Calculated properties

wurtzite-type AlN containing Ge at 12.5% of cation sites and charge-balancing cation vacancies at 4.17% of cation sites, zero stress, one Al<sub>40</sub>Ge<sub>6</sub>N<sub>48</sub> special quasirandom structure (SQS) by r2SCAN meta-GGA (remark: not checked against measurements) => cell length a 3.116 angstrom, cell length c 4.996 angstrom
(Ti, C)-codoped zb-Al<sub>0.67</sub>Sc<sub>0.33</sub>N (Ti on 2.08% of cation sites, C on 2.08% of anion sites), zero stress, one Al<sub>31</sub>Sc<sub>16</sub>TiCN<sub>47</sub> special quasirandom structure (SQS) by DFT-LDA (remark: not checked against measurements) => cell length a 4.503 angstrom
AlN with 8.33% cation-site Lu doping in the layered-hexagonal (h-BN-type) phase, layers held planar, epitaxially strained to the (0001) plane of the wurtzite phase at 0% biaxial strain, single Al<sub>44</sub>Lu<sub>4</sub>N<sub>48</sub> SQS by DFT-LDA (remark: not checked against measurements) => cell length a 3.140 angstrom, cell length c 4.416 angstrom
HfIr3 in Pm-3m by RPBE => cell length a 3.988 angstrom; vs measured: a = 3.933 Å
zinc-blende-type Al<sub>0.67</sub>Sc<sub>0.33</sub>N alloyed with Zn and Ti at cation fractions of 4.17% and 4.17%, respectively, zero stress, one Al<sub>28</sub>Sc<sub>16</sub>Ti<sub>2</sub>Zn<sub>2</sub>N<sub>48</sub> special quasirandom structure (SQS) by DFT-LDA (remark: not checked against measurements) => cell length a 4.510 angstrom
fluorite-type PtGa<sub>2</sub> by DFT (PBEsol) => cell length a 5.921 angstrom; vs measured: a = 5.91 Å (C1 (fluorite or antifluorite type))
wurtzite GaN containing 16.7 at.% scandium relative to total cations, (0001)-oriented film at 0% biaxial strain, single Ga<sub>40</sub>Sc<sub>8</sub>N<sub>48</sub> special quasirandom structure by DFT-LDA (remark: not checked against measurements) => cell length a 3.208 angstrom, cell length c 5.156 angstrom
wurtzite AlN containing 16.7 at.% yttrium relative to total cations, (0001)-oriented film at +1% biaxial strain, single Al<sub>40</sub>Y<sub>8</sub>N<sub>48</sub> special quasirandom structure by r2SCAN meta-GGA (remark: not checked against measurements) => cell length a 3.260 angstrom, cell length c 5.043 angstrom
wurtzite GaN containing 8.33 at.% indium relative to total cations, (0001)-oriented film at -3% biaxial strain, single Ga<sub>44</sub>In<sub>4</sub>N<sub>48</sub> special quasirandom structure by r2SCAN+rVV10 (remark: not checked against measurements) => cell length a 3.111 angstrom, cell length c 5.300 angstrom
tetragonal YC<sub>2</sub> by DFT (PBEsol) => cell length a 3.624 angstrom, cell length c 6.150 angstrom; vs measured: a = 3.66, c = 6.169 Å (tetragonal, CaC2 type)
wurtzite GaN co-doped with Ca (25% of cation sites) and Ti (25% of cation sites), zero stress, one Ga<sub>24</sub>Ca<sub>12</sub>Ti<sub>12</sub>N<sub>48</sub> special quasirandom structure (SQS) by r2SCAN meta-GGA (remark: not checked against measurements) => cell length a 3.377 angstrom, cell length c 5.257 angstrom
tetragonal HfCuSi<sub>2</sub> in No. 129 by r2SCAN meta-GGA => cell length a 3.665 angstrom, cell length c 8.963 angstrom; vs measured: a = 3.732, c = 8.99 Å (AsCuSiZr type, X-ray diffraction)
wz-BeO, unstrained by DFT (PBEsol) => cell length a 2.692 angstrom, cell length c 4.371 angstrom
wurtzite Al<sub>0.75</sub>Sc<sub>0.25</sub>N containing 12.5 at.% lanthanum relative to total cations, zero stress, one Al<sub>30</sub>Sc<sub>12</sub>La<sub>6</sub>N<sub>48</sub> special quasirandom structure (SQS) by r2SCAN meta-GGA (remark: not checked against measurements) => cell length a 3.338 angstrom, cell length c 5.144 angstrom
B-doped zinc-blende GaN (6.25% of cations replaced), zero stress, one Ga<sub>45</sub>B<sub>3</sub>N<sub>48</sub> special quasirandom structure (SQS) by DFT-LDA (remark: not checked against measurements) => cell length a 4.402 angstrom
wurtzite AlN containing 41.7 at.% scandium relative to total cations, (0001)-oriented film at -1% biaxial strain, single Al<sub>28</sub>Sc<sub>20</sub>N<sub>48</sub> special quasirandom structure by r2SCAN+rVV10 (remark: not checked against measurements) => cell length a 3.275 angstrom, cell length c 5.054 angstrom
half-Heusler ZrNiBi by r2SCAN meta-GGA => cell length a 6.241 angstrom
wurtzite Ga0.75Sc0.25N with Gd on 12.5% of the cation sites, stress-free, one quasi-random Ga30Sc12Gd6N48 cell by DFT-LDA (remark: not checked against measurements) => cell length a 3.337 angstrom, cell length c 5.148 angstrom
TiO<sub>2</sub> rutile with mixed substitutional and interstitial Mg doping (1 Ti-site Mg and 1 Mg_i per 8 f.u.), most stable configuration found, cell and ions fully relaxed, P1 symmetry, ideal rutile axes (a ≤ b) by DFT-LDA (remark: not checked against measurements) => a-axis length 4.875 angstrom, b-axis length 4.970 angstrom, unit-cell dimension c 2.854 angstrom, formula-unit volume 34.28 Å3, maximum angular distortion of the unit cell from 90° 7.5 °
layered hexagonal (held flat) Al0.75Sc0.25N with compensating vacancies on 4.17% of the cation sites and compensating vacancies on 4.17% of the N sites, zero stress, one Al<sub>34</sub>Sc<sub>12</sub>N<sub>46</sub> special quasirandom structure (SQS) by r2SCAN meta-GGA => cell length a 3.397 angstrom, cell length c 4.283 angstrom
Hf-doped layered hexagonal Al<sub>0.75</sub>Sc<sub>0.25</sub>N with charge-compensating cation vacancies (Hf on 6.25%, vacancies on 2.08% of cation sites), layers held flat, zero stress, one Al<sub>32</sub>Sc<sub>12</sub>Hf<sub>3</sub>N<sub>48</sub> special quasirandom structure (SQS) by r2SCAN meta-GGA (remark: not checked against measurements) => cell length a 3.428 angstrom, cell length c 4.307 angstrom
rock salt AlN with In on 50% of the cation sites, stress-free, one quasi-random Al24In24N48 cell by r2SCAN+rVV10 (remark: not checked against measurements) => cell length a 4.398 angstrom
sphalerite-type Al<sub>0.75</sub>Sc<sub>0.25</sub>N with Si occupying 18.8% of the cation sublattice and compensating vacancies occupying 6.25% of it, zero stress, one Al<sub>24</sub>Sc<sub>12</sub>Si<sub>9</sub>N<sub>48</sub> special quasirandom structure (SQS) by r2SCAN meta-GGA (remark: not checked against measurements) => cell length a 4.439 angstrom
anatase TiO<sub>2</sub> with 3 Ti replaced by Hf in a supercell of 8 formula units, SG P2, 1 SQS cell, unstressed, ideal-anatase axes a ≤ b by DFT (PBEsol) (remark: not checked against measurements) => a-axis length 3.845 angstrom, b-axis length 3.845 angstrom, unit-cell dimension c 9.988 angstrom, formula-unit volume 36.91 Å3, maximum angular distortion of the unit cell from 90° 0.1 °